{"formula": "TaNbN2", "sg": "#25", "xc": "DFT-PBE", "volume per atom [Å3/atom]": 11}
{"formula": "WMo3N4", "sg": "#64", "xc": "PET-MAD-S 1.6 (machine-learned potential)", "remark": "doubtful: the cells may differ in a second way, such as a distortion that only some of them made, so their differences needn't come from the stated change", "highest phonon frequency at q = 0 for the cell used in the calculation [cm-1]": 606.5, "energy relative to the ordered P63mc structure [meV per atom]": 22.88}
{"formula": "delta2-MoN", "xc": "DFT-PBE", "volume per atom [Å3/atom]": 10, "experiment": "MoN (P63mc): volume = 10.01 Å³/atom (diffraction)"}
{"formula": "Nb3WO8", "sg": "C2/m", "case": "-0.75% uniaxial strain along [010]", "xc": "DFT-PBEsol", "remark": "doubtful: the average over energy may be far from the value at the Fermi level itself, and can even change the other way", "density of states N(E) averaged over approximately EF ± 0.4 eV [states/eV per atom]": 0.436}
{"formula": "BaSnO2S", "sg": "#123", "xc": "MACE-MPA-0 (machine-learned potential)", "volume per atom [Å3/atom]": 19}
{"formula": "Al2NP", "sg": "#160", "xc": "PET-OMAD-S (machine-learned potential)", "incompressibility [GPa]": 115}
{"formula": "calcite-type NaNO3", "case": "+2.4% biaxial strain in the (0001) plane, other dimensions held", "xc": "PET-OMAD-S (machine-learned potential)", "E_strain [meV per atom]": 3.295, "mean in-plane stress (negative in compression) [GPa]": 1.697}
{"formula": "Ge5Si", "sg": "#164", "case": "-3% biaxial strain in the (0001) plane, other dimensions held", "xc": "DFT-PBEsol", "E_strain [meV per atom]": 25.10, "mean in-plane stress (negative in compression) [GPa]": -6.352}
{"formula": "WMoSe4", "sg": "P-3m1", "xc": "rev-vdW-DF2", "remark": "doubtful", "harmonic average of the effective mass of holes over crystal directions [m₀]": 1.021}
{"formula": "NbZr2O6", "sg": "#164", "xc": "DFT-PBEsol", "volume per atom [Å3/atom]": 11}
{"formula": "Ge2HfTiO6", "sg": "#107", "xc": "DFT-PBEsol", "crystal density [g/cc]": 6.063, "average nearest-neighbor distance [Å]": 1.955, "length of lattice vector a [Å]": 5.438, "mean bond length between the Ge site and its 8 nearest neighbours [Å]": 2.542}
{"formula": "ReSSe", "case": "ultrathin sheet, on the lattice of WSSe", "xc": "DFT-PBEsol", "average nearest-neighbor distance [Å]": 2.431, "distance between the outermost atomic planes [Å]": 3.251, "mean bond length between the Re site and its 6 nearest neighbours [Å]": 2.468}
{"formula": "Ag2Br3", "sg": "#167", "xc": "DFT-PBE", "density of states N(E) averaged over approximately EF ± 0.2 eV [states/eV per atom]": 1.113}
{"formula": "Li2TaNbO6", "sg": "#38", "case": "+4.5% biaxial strain in the (100) plane, other dimensions held", "xc": "PET-OMAD-S (machine-learned potential)", "E_strain [meV per atom]": 20.91, "mean in-plane stress (negative in compression) [GPa]": 4.781}
{"formula": "VMn7C2", "sg": "#123", "xc": "DFT (LDA)", "remark": "doubtful", "D(EF) [states/eV per atom]": 0.870, "largest single-site spin moment (m_max) [Bohr magnetons]": 2.355, "spin polarization around the Fermi energy [%]": 22.40}
{"formula": "SiO2", "sg": "#20", "xc": "DFT-r2SCAN", "calculated band gap Eg [eV]": 6.3, "experiment": "SiO2 (quartz, P3121): band gap = 9.0 eV (approximate)"}
{"formula": "TaPb2CGe2", "sg": "#156", "case": "at 1.5 GPa", "xc": "DFT-PBE", "density of states N(E) averaged over approximately EF ± 0.2 eV [states/eV per atom]": 0.455}
{"formula": "Na2FeCdAs2", "sg": "#115", "case": "spins alternating (100) planes", "xc": "DFT-PBE", "remark": "doubtful", "density of states N(E) averaged over approximately EF ± 0.4 eV [states/eV per atom]": 0.628}
{"formula": "omega-Ti", "case": "+2% biaxial strain in the (10-10) plane", "xc": "DFT-r2SCAN", "volume per atom [Å3/atom]": 17, "experiment": "unstrained Ti (P63/mmc): volume = 17.64 Å³/atom (diffraction)"}
{"formula": "TiN", "case": "+1.5% uniaxial strain along [111]", "xc": "DFT (LDA)", "density of states N(E) averaged over approximately EF ± 0.2 eV [states/eV per atom]": 0.401, "mean magnitude of the group velocity on the Fermi surface [10⁵ m/s]": 7.280, "E_strain [meV per atom]": 2.805, "uniaxial tensile stress (negative in compression) [GPa]": 6.720}
{"formula": "RuCu4Al7", "sg": "Pmmm", "xc": "DFT-PBE", "density of states N(E) averaged over approximately EF ± 0.4 eV [states/eV per atom]": 0.377}
{"formula": "GaBNAs", "sg": "P3m1", "case": "on the lattice of AlBNAs", "xc": "DFT (LDA)", "density of states N(E) averaged over approximately EF ± 0.2 eV [states/eV per atom]": 0.218}
{"formula": "GaAlN2", "sg": "P3m1", "xc": "DFT-PBEsol", "energy relative to the Cm phase [meV per atom]": 2.29}
{"formula": "MoFeNi2", "sg": "#47", "case": "+3% biaxial strain in the (001) plane, other dimensions held", "xc": "DFT-PBEsol", "average nearest-neighbor distance [Å]": 2.478, "minimum distance from Fe to its nearest neighbors [Å]": 2.506, "longest center-to-vertex distance in the Fe coordination polyhedron [Å]": 2.619}
{"formula": "GeSi7", "sg": "P-43m", "case": "-0.75% biaxial strain in the (001) plane", "xc": "GW (G₀W₀@PBE)", "calculated band gap Eg [eV]": 0.8}
{"formula": "Na2HCl", "sg": "#166", "case": "+3% biaxial strain in the (0001) plane, other dimensions held", "xc": "revTPSS", "calculated band gap Eg [eV]": 4.4}
{"formula": "Ge3Si7", "sg": "#160", "case": "+1.6% biaxial strain in the (010) plane, other dimensions held", "xc": "PET-OMAD-S (machine-learned potential)", "E_strain [meV per atom]": 6.394, "mean in-plane stress (negative in compression) [GPa]": 2.963}
{"formula": "WMoN2", "sg": "#26", "xc": "DFT-PBEsol", "volume per atom [Å3/atom]": 10}
{"formula": "MgSiN2", "sg": "#160", "xc": "PBE+D3(BJ)", "remark": "doubtful", "harmonic average of the effective mass of holes over crystal directions [m₀]": 0.910}
{"formula": "CaCH2O3Cl", "sg": "#12", "case": "-2% biaxial strain in the (001) plane", "xc": "DFT-PBEsol", "remark": "doubtful", "effective mass of electrons [m₀]": 2.72}
{"formula": "Rb2MgZnF6", "sg": "#123", "case": "-0.75% biaxial strain in the (001) plane", "xc": "DFT-PBEsol", "E_strain [meV per atom]": 0.841}
{"formula": "CuAlTi2O6", "sg": "#146", "xc": "DFT-r2SCAN", "remark": "without LO-TO splitting", "highest phonon wavenumber at q = 0 (without LO–TO splitting) [cm-1]": 727}